Calculated properties

Task: estimate the DFT (LDA) result for NiPdIn2 (C2/m) (remark: doubtful: it includes the strain energy of another functional's geometry).
Answer: formation energy -0.36 eV per atom

Q: What does DFT-PBEsol give for Cu₃NaO₂ (#166) (under 2.5 GPa pressure)?
A: The lattice parameter a is 5.957 Å, the lattice parameter c is 8.122 Å, the density is 4.902 g/cm^3 and the average nearest-neighbour interatomic distance is 1.865 Å.

Task: estimate the WC result for ZrGe2N4 (R3m).
Answer: average electron effective mass 0.15 m_0

Q: What does PBE+D3(BJ) give for Cu₂O₃Sn (#9) (remark: doubtful: it includes the strain energy of another functional's geometry)?
A: The formation energy is -0.71 eV per atom.

Q: What does GLLB-SC give for SnGeSi8C10 (Pm) (+3.6% shear strain between [001] and [010])?
A: The calculated lowest direct band-gap energy E_dir is 2.101 eV.

Task: estimate the DFT-PBEsol result for ordered Si₀.₅Ge₀.₅ (#166) (under biaxial strain of +0.75% in the (0001) plane).
Answer: perpendicular strain ε_⊥ along the (0001) normal -0.312 %

Q: What does DFT (LDA) give for As8Te9 (R-3m) (remark: doubtful: it includes the strain energy of another functional's geometry)?
A: The formation energy is 0.00 eV per atom.

Task: estimate the DFT-PBEsol result for O₉Sr₃Ti₂Zr (#123) (under biaxial strain of -1% in the (110) plane).
Answer: average electron effective mass 0.61 m_0

Q: What does PBE+D3 give for β-InSe (#194) (under biaxial strain of -3% in the (0001) plane)?
A: The mean atomic volume is 29.1 Å^3/atom.

Q: What does MACE-MPA-0 (machine-learned potential) give for Co₂HfPt₂ (#139) (remark: without LO-TO splitting)?
A: The highest Γ-point phonon frequency is 182 cm⁻¹.

Task: estimate the MACE-MPA-0 (machine-learned potential) result for Mg₄O₈SiSn (#12).
Answer: mean atomic volume 11.0 Å^3/atom

Task: estimate the DFT-PBEsol result for MgZnO2 (R-3m) (-1.5% uniaxial strain along [11-20]).
Answer: wavenumber of the lowest-lying optical phonon at the Brillouin zone centre (negative if imaginary) 106.8 cm⁻¹, orientationally averaged electronic relative permittivity ε_r,∞ 4.092 and static refractive index n(0) averaged over directions 2.023

Task: estimate the DFT (LDA) result for LiMn₂Te₄ (#227) (FM spin arrangement).
Answer: magnetic moment per atom 0.97 μB per atom

Q: What does Stillinger-Weber (force field) give for a two-dimensional structure of MoSTe?
A: The mean 2D Young's modulus is 75.24 N/m.

Q: What does DFT-PBE give for hexagonal delafossite CuO₂Sc (under biaxial strain of +0.8% in the (0001) plane)?
A: The calculated E_gap is 2.40 eV.
In the lab, unstrained CuO2Sc (phase not stated) shows a band gap of 3.5 eV.

Q: What does DFT-PBEsol give for O₃Sc₂ (#12) (under 4 GPa pressure)?
A: The mean atomic volume is 11.6 Å^3/atom.
As measured, O3Sc2 (Ia-3) at ambient pressure has a volume of 11.92 Å³/atom (diffraction).

Task: estimate the PET-MAD-S 1.6 (machine-learned potential) result for GaSn₁₁ (#8).
Answer: formation energy 0.13 eV per atom

Task: estimate the PET-MAD-S 1.6 (machine-learned potential) result for CI₄Zn₄ (#139).
Answer: formation energy 0.34 eV per atom

Q: What does DFT-PBEsol give for CoH₃Zr (#63)?
A: The mean atomic volume is 7.6 Å^3/atom.

Q: What does DFT-PBE give for tetragonal NbO₄Y (#88)?
A: The mean atomic volume is 12.7 Å^3/atom.
Experiment gives NbO4Y (C2/c) a volume of 12.36 Å³/atom (diffraction).

Task: estimate the DFT-PBEsol result for Co₂RuSi₆ (#164) (under biaxial strain of +2% in the (112̄0) plane).
Answer: calculated E_gap 0.00 eV

Task: estimate the PBE+D3(BJ) result for BiSSbTe₂ (#160).
Answer: calculated E_gap 0.53 eV

Q: What does HSE06@PBE give for a two-dimensional structure of PtS₂Se₂Sn?
A: The VBM depth below vacuum is 5.92 eV.

Task: estimate the DFT-PBEsol result for Al₂As₂GaP (#156) (uniaxially strained by -0.5% along [0001]).
Answer: wavenumber of the lowest-lying optical phonon at the Brillouin zone centre (negative if imaginary) 59.83 cm⁻¹, orientationally averaged electronic relative permittivity ε_r,∞ 10.27 and static refractive index n(0) averaged over directions 3.205

Task: estimate the DFT-r2SCAN result for Co₂NiSi₃V₃ (#156) (uniaxially strained by +1.6% along [11̄00]) (remark: doubtful: the cells may differ in a second way, such as a distortion that only some of them made, so their differences needn't come from the stated change).
Answer: D(E) averaged from about 0.2 eV below to about 0.2 eV above E_F 0.179 states/eV per atom, near-E_F spin polarization 77.62 %, maximum spin magnetic moment on a single atom 0.785 μB, E_strained − E_unstrained -0.023 meV atom⁻¹ and uniaxial tensile stress (negative in compression) 3.174 GPa

Task: estimate the DFT-r2SCAN result for CoGa₅Y (#123) (under 6 GPa pressure).
Answer: D(E) averaged from about 0.2 eV below to about 0.2 eV above E_F 0.234 states/eV per atom

Q: What does Stillinger-Weber (force field) give for a sheet of MoSeTe (+0.5% biaxial strain in its plane)?
A: The E_strained − E_unstrained is 0.620 meV atom⁻¹ and the average in-plane stress (tensile positive) is 0.574 N/m.

Q: What does PBE+D3(BJ) give for monazite-type BiPO4 (P21/c)?
A: The calculated lowest direct band-gap energy E_dir is 4.033 eV.

Q: What does DFT-PBEsol give for AgInCuSn (Pmn21)?
A: The lattice parameter a is 4.113 Å, the b-axis lattice constant is 5.339 Å, the lattice parameter c is 7.236 Å, the density is 8.464 g/cm^3, the average nearest-neighbour interatomic distance is 2.693 Å and the shortest Sn–neighbor distance in the first coordination shell is 2.713 Å.

Task: estimate the DFT (LDA) result for cubic HfO₃Pb.
Answer: calculated lowest direct band-gap energy E_dir 2.388 eV
When HfO3Pb (perovskite, Pbam) is measured, the band gap is 3.4 eV (optical measurement).

Q: What does DFT-r2SCAN give for GeLi₃ (#225)?
A: The mean atomic volume is 15.0 Å^3/atom.

Task: estimate the r2SCAN+D3(BJ) result for HfSSe (#160) (uniaxially strained by -1.2% along [11̄00]).
Answer: mean atomic volume 23.4 Å^3/atom